Simulation summary

Crystal; Symmetry; Case; lab value; Theory; Remark; Calculated lowest direct band-gap energy E_dir [eV]
La2O2Te; I4/mmm; (101) surface, 7.9 Å film; -; hybrid DFT (HSE06); -; 2.092
beta-GaS; P63/mmc, no. 194; -; smallest direct gap = 3.05 eV (hexagonal); HSE06@PBE; -; 2.449
In3GaAs2Sb2; Cm; (010) surface, 4.4 Å film; -; hybrid DFT (HSE06); -; 2.154
orthorhombic ordered Ga0.8Al0.2P; Imm2, no. 44; (100)-oriented surface, 5.8 Å slab; -; HSE06@PBE; -; 1.412
rhombohedral Pb5SSe2Te2; R3m, no. 160; (11-20)-oriented surface, 8.8 Å slab; -; PBE0; -; 2.218
antifluorite Rb2Se; Fm-3m, no. 225; (110)-oriented surface, 17.2 Å slab; -; PBE0@PBE; -; 3.156
R-Nb2O5; -; -; Nb2O5 (orthorhombic, Pbam): band gap = 3.5 eV; DFT (PBE); -; 3.008
trigonal CdHg2SeTe2; P3m1, no. 156; (11-20)-oriented surface, 6.9 Å slab; -; DFT (PBE); -; 0.940
trigonal ordered Ge0.25Si0.75; P3m1, no. 156; (11-20)-oriented surface, 3.9 Å film with H-terminated surfaces; -; DFT (PBE); -; 3.147
hexagonal ordered Ge0.75Si0.25; P63mc, no. 186; (10-10)-oriented surface, 13.6 Å film with H-terminated surfaces; -; HSE06@PBE; -; 1.337
In3Se2S; Cm; -; -; HSE06@PBE; -; 1.187
orthorhombic BaCaZr2O6; Imm2, no. 44; (100)-oriented surface, 11.8 Å slab; -; DFT (PBE); doubtful: the cells may differ in a second way, such as a distortion that only some of them made, so their differences needn't come from the stated change; 3.936
orthorhombic PbF2; P212121, no. 19; (001)-oriented surface, 12.1 Å slab; bulk PbF2 (Fm-3m): band gap = 5.84 eV (298 K, reflectance); HSEsol; -; 5.601
Ga3PAsSb; Cm; -; -; PBE0@PBE; -; 1.423
orthorhombic RuSeTe; Pmn21, no. 31; (100)-oriented surface, 9.9 Å slab; -; hybrid DFT (HSE06); doubtful: the step to a band edge, which was taken from another method's bands, may not hold here; 0.894
WZ AlAs; -; (11-20)-oriented surface, 10.0 Å slab; bulk AlAs (F-43m): smallest direct gap = 3.02 eV; HSE06@PBE; -; 2.415